Computed values

According to DFT (PBEsol), In2Si2O7 (C2/m) has a volume of 12.1 Å³/atom. In experiments on In2Si2O7 (C2/m), the volume is 11.89 Å³/atom (300 K, diffraction).
According to WC, 4H-carborundum ((0001) plane strained biaxially by -1.2%) has a volume of 10.2 Å³/atom. Experiment gives unstrained SiC (R3m) a volume of 10.34 Å³/atom (diffraction).
At the DFT (PBE) level, AlScSi₂O₇ (C2, monoclinic) shows a volume of 10.7 Å³/atom.
At the r2SCAN+D3(BJ) level, LiMg₂Hg (Fm3̄m, cubic) shows a volume of 18.7 Å³/atom.
According to DFT (r2SCAN), Ga4HfGeSi2O14 (Cm) has a volume of 11.5 Å³/atom.
According to GFN1-xTB (tight binding), ordered Sn₀.₆Ge₀.₄ (P4/mbm, tetragonal) has a volume of 18.5 Å³/atom.
According to DFT (PBEsol), Mg4TeSeS2 (Cm) has a volume of 25.8 Å³/atom.
At the DFT (PBEsol) level, PbSnO₃ (lead metastannate) (I4/m, tetragonal) shows a volume of 17.0 Å³/atom. When PbSnO3 (Fd-3m) is measured, the volume is 15.39 Å³/atom (diffraction).
According to DFT (PBE), GaAlO₃ (R3̄, rhombohedral) (under an applied pressure of 12 GPa) has a volume of 9.0 Å³/atom.
At the PET-OMat-S (machine-learned potential) level, ordered Sn₁.₅Si₁.₅P₄ (P6̄, hexagonal) (under an applied pressure of 1.5 GPa) shows a volume of 24.8 Å³/atom.
According to PBE+D3(BJ), WMo₂VS₈ (P3m1, trigonal) has a volume of 17.1 Å³/atom.
At the rSCAN level, ordered Ga₀.₅Al₀.₅As₀.₅Sb₀.₅ (P3m1, trigonal) shows a volume of 25.8 Å³/atom.
At the MS2 level, YAlO₃ (yttrium monoaluminate) (R3̄c, rhombohedral) (-3.6% axial strain in the [0001] direction) shows a volume of 9.8 Å³/atom. As measured, unstrained YAlO3 (P63/mmc) has a volume of 12.34 Å³/atom (diffraction).
At the DFT (PBE) level, Ba₂ZrPbO₆ (P4/mmm, tetragonal) shows a volume of 16.0 Å³/atom.
At the DFT (PBEsol) level, PdNi₆Cu₂Sn₃ (P3̄m1, trigonal) (under an applied pressure of 6 GPa) shows a volume of 12.7 Å³/atom.
At the PET-OMat-S (machine-learned potential) level, Ge2Sn2SeTe3 (P4/mmm) shows a volume of 28.9 Å³/atom.